Simulation summary

Compound & Symmetry & Case & experiment & Functional & Remark & Result \\
\hline
cubic MnCo$_3$ & #221 & lattice fixed to that of MnZn$_3$ & - & PBEsol & - & lowest optical phonon at the zone centre (negative if imaginary) 92.57 cm⁻¹ \\
tetragonal ordered Sr$_{0.5}$Ca$_{0.5}$CuO$_2$ & #139 & biaxial ε$_∥$ = +0.5%, (001) plane & - & PBE & doubtful & mean in-plane stress, positive in tension 1.823 GPa \\
HfTiPtSe6 & P3m1 & - & - & r2SCAN & - & density of states within about 0.2 eV of the Fermi level 0.165 states/eV per atom \\
cubic SnS$_2$ & #227 & uniaxial ε_[110] = +2%, ε$_⊥$ = 0 & unstrained SnS2 (P-3m1): highest zone-centre phonon 339 cm⁻¹ (single crystal, room-temperature far-infrared reflectivity) & PBEsol & without LO-TO splitting & highest zone-center phonon 313 cm⁻¹ \\
ferroelectric orthorhombic ZrO$_2$ & - & - & ZrO2 (phase not stated): band gap 5.8 eV (indirect) & GW (G0W0@PBE) & - & calculated band gap 5.37 eV \\
NbRuCoAg & Pmmm & - & - & PBEsol & - & volume 14.1 Å³ per atom \\
tetragonal CoFe$_2$Ni & #123 & lattice fixed to that of CoPd$_2$Ni & - & PBE & - & density of states within about 0.2 eV of the Fermi level 1.202 states/eV per atom; spin polarisation near the Fermi level -72.38 %; largest spin moment on one atom 2.841 μB \\
Sn2Sb2Te5 & P-1 & - & - & MS2 & doubtful: it includes the strain energy of another functional's geometry & energy relative to the Cm order 1.844 meV/atom \\